WMo₂AlN₄ [P3m1, No. 156] / r2SCAN / volume 11.4 Å³ per atom
Rb₂AsOF₅ [I4mm, No. 107], +1% biaxial strain in the (110) plane / PBEsol / volume 17.7 Å³ per atom
RbBeSb [P6̄m2, No. 187] / PET-OMAD-S (machine-learned potential) / volume 28.7 Å³ per atom
YMo₅ [P4/mmm, No. 123] / PET-MAD-S 1.6 (machine-learned potential) / volume 17.5 Å³ per atom
RuB [P6̄m2, No. 187] / HSE06 / volume 9.9 Å³ per atom
Au₄Sn₂Se₃STe₂ [P1, No. 1] / r2SCAN / volume 29.1 Å³ per atom
YNiHgGe₂ [I4̄m2, No. 119], +0.75% biaxial strain in the (001) plane / HSE06 / volume 18.7 Å³ per atom
CdInBiTe [R3m, No. 160] / LDA / volume 34.5 Å³ per atom
In₃Al₃NP₅ [P3m1, No. 156], at 1.5 GPa / r2SCAN / volume 21.0 Å³ per atom
Li₂NaInCl₆ [R3, No. 146] / MACE-MPA-0 (machine-learned potential) / volume 22.8 Å³ per atom
CrSe [P63/mmc] / PBEsol / volume 16.9 Å³ per atom [expt.: volume 17.69 Å³/atom (diffraction)]
Nb2CSi [Pmm2] / PET-MAD-S 1.6 (machine-learned potential) / volume 14.5 Å³ per atom